Calculated properties

Sn6Ge3PbSi2 in C2, No. 5 / GFN1-xTB (tight binding) / bulk elastic modulus 52 GPa
rock-salt MnO, (110) facet, thickness t = 4.7 Å / PBE (remark: not the ground state) / magnetic moment 2.31 μB/atom
W2MoN3 in P-6m2, neutral N vacancy (next to 6 W), 24-atom cell, from the pure elements / PBE (remark: doubtful: it includes the strain energy of another functional's geometry) / formation energy E_f 0.63 eV
wurtzite ZnS in P63mc, (10-10) surface, 9.8 Å film / PET-MAD-S 1.6 (machine-learned potential) / surface energy per unit area 0.50 J/m2
Li2Se in Immm, No. 71, neutral Se vacancy (VSe), +0.5% biaxial strain in the (110) plane, 24-atom supercell / HSE06@PBE / calculated energy separation between the highest filled and lowest empty states 1.508 eV
GaAlSbAs in R3m, No. 160, (11-20) facet, thickness t = 6.3 Å / LDA / E_vac − E_CBM 4.89 eV
TiO2-B, (110) facet, thickness t = 3.6 Å / PBE / ionization potential (IP) 7.51 eV [measured: TiO2 (P42/mnm): ionisation energy 8 eV ((110) face)]
HfSnS2Se2 in Pm, No. 6 / SevenNet-0+D3(BJ) (machine-learned potential) / minimum optical phonon frequency ω_min at the Γ point (imaginary modes negative) 59.16 1/cm
Ti5Ga4 in P6_3/mcm, No. 193, neutral Ti vacancy (VTi) (14-fold site), 36-atom host supercell / PBEsol / electronic density of states near the Fermi level (within about 0.4 eV) 1.020 states/eV per atom
CoPdGeSi in P2_1, No. 4, (100) facet, thickness t = 9.4 Å / PBE / electronic density of states near the Fermi level (within about 0.2 eV) 0.483 states/eV per atom
RuCo4Si10 in C2/m, No. 12, Pd replacing Co (PdCo) (site 1 of 2), substitution level 1/8 / r2SCAN+rVV10 / substitutional energy 0.40 eV
HfSn3S7Se in P3m1, No. 156, neutral S vacancy (VS) (site 1 of 7), 36-atom host supercell / PBE / calculated max. energy gap near EF 0.475 eV / calculated energy separation between the highest filled and lowest empty states 0.000 eV
SiSn in P-6m2, No. 187, (0001) facet, 14.1 Å film with H-terminated surfaces / PBEsol / ionization potential (IP) 4.40 eV
wurtzite CuCl in P63mc, (10-10) surface, 13.3 Å film / PBE / ionization potential (IP) 5.34 eV
Zn3CdAs8 in C222, No. 21, neutral Zn vacancy (VZn) (site 2 of 2), 24-atom host supercell / r2SCAN / calculated max. energy gap near EF 0.735 eV / calculated energy separation between the highest filled and lowest empty states 0.028 eV
Pb4TeSe3 in R3m, No. 160 / r2SCAN / atomic volume 31.4 A^3/atom